First-principles data

## MoSiSb (I4mm)
RPA@r2SCAN results
E<sub>form</sub>: 0.06 eV atom⁻¹

## SrNiSi (P4/nmm), +1% biaxial strain in the (001) plane, other dimensions held
r2SCAN results
DOS near E<sub>F</sub> (about ±0.2 eV): 0.598 states/eV per atom
strain-induced change in total energy: 1.974 meV per atom
average in-plane stress (tensile positive): 1.069 GPa

## Sc<sub>2</sub>InBN<sub>4</sub> (Pm)
HSE06 results
remark: without LO-TO splitting
highest Γ-point phonon frequency: 1123 1/cm

## ordered Zr<sub>0.5</sub>Ti<sub>0.5</sub>PdSi (P-4m2)
HSE06 results
calculated E<sub>gap</sub>: 1.05 eV

## BaZnO<sub>2</sub> (Cmcm), -1.5% biaxial strain in the (001) plane
rigid-ion Morse (force field) results
average volume per atom: 15.2 Å³/atom
lab value: unstrained BaZnO2 (P3121): volume = 16.84 Å³/atom (diffraction)

## ordered ZnGa<sub>1.5</sub>Al<sub>0.5</sub>O<sub>4</sub> (R-3m), -3% biaxial strain in the (0001) plane
r2SCAN results
a: 5.686 Å
c-axis lattice parameter: 14.53 Å
mass per unit volume: 6.061 g cm⁻³
mean nearest-neighbor separation: 1.923 Å
minimum first-shell distance around Zn: 1.927 Å
largest Zn–ligand distance in the first coordination shell: 1.946 Å

## ordered RuGe<sub>0.5</sub>Si<sub>0.5</sub> (Fm-3m)
PBEsol+DMFT results
largest paramagnetic-state d-shell local moment at long times: 0.029 Bohr magnetons
largest equal-time local magnetic moment of any d shell: 1.423 Bohr magnetons
quasiparticle mass enhancement: 1.069

## LiCN (R3m)
GW (G₀W₀@r2SCAN) results
calculated E<sub>gap</sub>: 8.84 eV

## MnCo<sub>3</sub> (Pm-3m)
HSE06 results
average volume per atom: 12.4 Å³/atom

## Sr<sub>2</sub>CaSe<sub>3</sub> (P-3m1)
SOGGA results
directionally averaged hole effective mass (harmonic mean): 0.383 m_e
isotropic shear modulus μ (Hill approximation): 30.70 GPa
VRH-averaged elastic modulus E: 75.90 GPa
C11: 86.07 GPa
C12: 24.59 GPa

## FePt<sub>2</sub>Ni (P4/mmm), -0.5% biaxial strain in the (001) plane
r2SCAN results
wavenumber of the lowest-lying optical phonon at the Brillouin zone centre (negative if imaginary): 101.5 1/cm

## SrBe<sub>2</sub>PAs (I4mm)
TM results
CBM effective mass: 0.61 m_e